First-principles data

Calculations on LiMg4Ni3O8 [P4/mmm] with r2SCAN yield a volume of 8.9 Å³/atom.
Calculations on BiBO3 [P21/c] with r2SCAN+rVV10 yield a volume of 12.8 Å³/atom. In experiments on it, the volume is 13.07 Å³/atom (diffraction).
With r2SCAN, we obtain for the Rh-Be compound Rh$_3$Be$_4$ [I4/mmm] a volume of 10.2 Å³/atom.
Calculations on the sodium zinc phosphide NaZnP [F$\bar{4}$3m] with PBE yield a volume of 19.3 Å³/atom.
Calculations on Nb$_4$GeAs$_3$ [C2] with r2SCAN yield a volume of 17.7 Å³/atom.
With r2SCAN+rVV10, we obtain for the rubidium europium copper chloride Rb$_2$EuCuCl$_6$ [I4/mmm] a volume of 27.6 Å³/atom.
With r2SCAN+U, we obtain for LaYMn2O6 [Pmc21] a volume of 11.9 Å³/atom.
Calculations on Zn$_2$Cr$_4$SeS$_7$ [R3m] with r2SCAN yield a volume of 18.2 Å³/atom.
With r2SCAN, we obtain for YCuZnP2 [P3m1] a volume of 17.7 Å³/atom.
With PBE, we obtain for the uranium arsenide U$_3$As$_4$ [R$\bar{3}$m] a volume of 26.3 Å³/atom.
Calculations on the scandium cobalt germanide ScCo$_6$Ge$_6$ [P6/mmm] with PBE yield a volume of 13.2 Å³/atom.
Calculations on the lead zirconium sulfide PbZrS$_3$ [Pnma] with r2SCAN yield a volume of 24.6 Å³/atom. In the lab, it shows a volume of 23.63 Å³/atom (diffraction).
Calculations on the Fe-Rh-Zn compound FeRh$_2$Zn [P4/mmm] with r2SCAN yield a volume of 13.3 Å³/atom.
Calculations on the silver indium selenide AgInSe$_2$ [R$\bar{3}$m] with PBE yield a volume of 23.1 Å³/atom. As measured, AgInSe2 (I-42d) has a volume of 27.00 Å³/atom (diffraction).
With r2SCAN, we obtain for CrBeSi [Fdd2] (no spin) a volume of 10.6 Å³/atom.
With PBE, we obtain for the lanthanum gadolinium iron silicide LaGdFeSi$_2$ [C2/m] a volume of 20.5 Å³/atom.
Calculations on CsHgCl3 [Pnma] with r2SCAN+rVV10 yield a volume of 30.4 Å³/atom. Experimentally, CsHgCl3 (P21/c) has a volume of 31.11 Å³/atom (diffraction).
With r2SCAN+rVV10, we obtain for the rubidium vanadium antimonide RbV$_3$Sb$_5$ [P6/mmm] a volume of 26.4 Å³/atom.
With PBE, we obtain for the zinc manganese iron fluoride ZnMnFeF$_6$ [C2/m] a volume of 12.7 Å³/atom.
Calculations on AgAuGa2O4 [R3m] with r2SCAN yield a volume of 12.0 Å³/atom.
With HSE06, we obtain for the lutetium zinc zirconium oxide Lu$_2$ZnZrO$_6$ [R3] a volume of 12.7 Å³/atom.
With r2SCAN+U, we obtain for Zn$_2$CoSbO$_6$ [R3] a volume of 10.3 Å³/atom.
Calculations on the potassium lead fluoride KPbF$_3$ [Cmc2$_1$] with PBE0 yield a volume of 19.5 Å³/atom.
Calculations on HfZr$_2$Se$_4$S$_2$ [P$\bar{3}$m1] with r2SCAN+rVV10 yield a volume of 24.5 Å³/atom.
With r2SCAN+rVV10, we obtain for K2Pd3S6 [C2/m] a volume of 21.3 Å³/atom.
Calculations on Hf$_4$B$_2$Te$_3$ [R3m] with r2SCAN+rVV10 yield a volume of 20.7 Å³/atom.
Calculations on the titanium iron cobalt silicide Ti$_3$Fe$_2$Co$_2$Si [P$\bar{4}$m2] with r2SCAN yield a volume of 12.3 Å³/atom.
Calculations on the sodium iridium germanide NaIrGe [I$\bar{4}$2m] with r2SCAN yield a volume of 18.7 Å³/atom.
Calculations on the indium zirconium bromide In$_2$ZrBr$_6$ [P$\bar{3}$1c] (NM calculation) with r2SCAN+rVV10 yield a volume of 35.4 Å³/atom.
With r2SCAN+U, we obtain for Mn2TiO4 [R3m] a volume of 11.7 Å³/atom. Measurements on Mn2TiO4 (Fd-3m) find a volume of 11.67 Å³/atom (diffraction).
With r2SCAN, we obtain for the molybdenum beryllium carbide Mo$_2$Be$_{10}$C$_7$ [R$\bar{3}$m] a volume of 7.4 Å³/atom.
Calculations on the silver selenide Ag$_2$Se [Im$\bar{3}$m] with PBE yield a volume of 75.8 Å³/atom. In experiments on Ag2Se (P212121), the volume is 19.80 Å³/atom (diffraction).